Calculated properties

## Cu3AuS2 (R32)
PBEsol results
density: 6.868 g/cm³
mean distance to the nearest neighbour: 2.180 Å
lattice constant a: 6.894 Å
lattice constant c: 7.960 Å
mean distance from the Cu site to its 2 nearest neighbours: 2.157 Å

## TiWCo9Cu (R3m)
EAM (force field) results
elastic constant C44: 41.61 GPa
Poisson's ratio (Hill average): 0.430
longitudinal speed of sound in a polycrystal: 4.561 km/s
transverse speed of sound in a polycrystal: 1.603 km/s
elastic Debye temperature: 236.3 K

## BaZnSi (P63/mmc), +1.2% (10-10) biaxial strain
r2SCAN results
lattice constant c: 9.956 Å
density: 4.669 g/cm³
mean distance to the nearest neighbour: 2.841 Å
shortest distance from Si to its first shell of neighbours: 2.501 Å
longest distance from Si to its first shell of neighbours: 2.529 Å
strain normal to the (10-10) plane: -0.599 %
observed: unstrained BaZnSi (P63/mmc): a = 4.387, c = 9.683 Å (diffraction)

## ordered Mg0.5Zn0.5S (Pmc21), under uniaxial strain of -2.4% in the [010] direction
PET-OMAD-S+D3(BJ) (machine-learned potential) results
volume: 20.1 Å³/atom

## KAlSe2 (I4/mcm)
DD-r²SCANH results
computed band gap: 4.76 eV

## CoPt2Al2 (Imm2)
PBEsol+DMFT results
computed band gap: 0.00 eV

## IrAgCoCu (P3m1)
r2SCAN results
density: 12.77 g/cm³
mean distance to the nearest neighbour: 2.614 Å
lattice constant a: 2.698 Å
lattice constant c: 8.716 Å
mean distance from the Ag site to its 12 nearest neighbours: 2.726 Å

## C12H14MnN4O14 (P-1), at 1 GPa
LDA+U results
largest spin moment on one atom: 3.910 μB

## C13H11Br2N2Sb (Cm), under 8 GPa pressure
HSE06 results
remark: doubtful: the cell isn't fully relaxed
computed band gap: 2.55 eV

## TiNi2Pt (P4/mmm)
optB88-vdW results
mean Fermi velocity: 2.312 10⁵ m/s

## PbMgSeTe (P4mm)
TASK results
hole mass (harmonic mean over directions): 0.176 m_e

## RbLiCdSe2 (I-4m2)
vdW-DF3-opt2 results
hole mass (harmonic mean over directions): 0.435 m_e

## GeSbF5 (P1)
rev-vdW-DF2 results
lattice constant a: 5.885 Å
lattice constant b: 6.265 Å
lattice constant c: 7.188 Å
density: 4.295 g/cm³
mean distance to the nearest neighbour: 1.969 Å

## Pb2SnTiO6 (Fm-3m), (001)-plane biaxial strain: +2.25%, cell clamped out of plane
r2SCAN results
mean distance to the nearest neighbour: 2.169 Å
shortest distance from O to its first shell of neighbours: 1.956 Å
longest distance from O to its first shell of neighbours: 2.094 Å

## ordered RuSi0.75Ge0.25 (R3), under uniaxial strain of +1.2% in the [1-100] direction
PBEsol results
volume: 13.3 Å³/atom

## C6H10Br2HgN2S4 (P-1), under 6 GPa pressure
rVV10 results
hole mass (harmonic mean over directions): 1.809 m_e